Task: estimate the r2SCAN result for B2 thorium monotelluride.
Answer: volume per atom 28.8 Å3/atom
In the lab, it shows a volume of 27.96 Å³/atom (diffraction).

Task: estimate the r2SCAN result for Lu3GaZr2F20 [P1].
Answer: volume per atom 14.8 Å3/atom

Task: estimate the r2SCAN result for indium monoselenide [I-42d].
Answer: volume per atom 30.9 Å3/atom

Task: estimate the r²SCAN+rVV10 result for LiAgBr2 [Pmc21].
Answer: volume per atom 26.8 Å3/atom

Task: estimate the r2SCAN result for Zn2BeSi2O7 [P-421m].
Answer: volume per atom 10.5 Å3/atom

Q: What does r2SCAN give for zinc blende lithium chloride?
A: The volume per atom is 20.4 Å3/atom.
In experiments on LiCl (Fm-3m), the volume is 17.00 Å³/atom (diffraction).

Q: What does r2SCAN give for ZrTiN2 [R-3m]?
A: The volume per atom is 10.8 Å3/atom.

Q: What does r2SCAN give for Th2CP [R-3m]?
A: The volume per atom is 22.3 Å3/atom.

Q: What does r2SCAN give for UIr2B2C [I4/mmm]?
A: The volume per atom is 12.6 Å3/atom.

Q: What does r2SCAN give for ThNbB4 [Cmmm]?
A: The volume per atom is 11.8 Å3/atom.

Q: What does r²SCAN+rVV10 give for NaGeAs [P63mc]?
A: The volume per atom is 23.1 Å3/atom.

Q: What does r2SCAN give for LaCuAl3 [I4mm]?
A: The volume per atom is 19.6 Å3/atom.

Q: What does r2SCAN give for LiBiSb2 [P-3m1]?
A: The volume per atom is 26.8 Å3/atom.

Task: estimate the r2SCAN result for RhZn2 [I4/mmm].
Answer: volume per atom 13.5 Å3/atom

Q: What does r2SCAN give for Cs3GaF6 [I4/m]?
A: The volume per atom is 20.7 Å3/atom.
As measured, Cs3GaF6 (Fm-3m) has a volume of 21.08 Å³/atom (diffraction).

Q: What does r2SCAN give for PrAgAs2 [Pnma]?
A: The volume per atom is 22.3 Å3/atom.
Experiment gives it a volume of 21.57 Å³/atom (diffraction).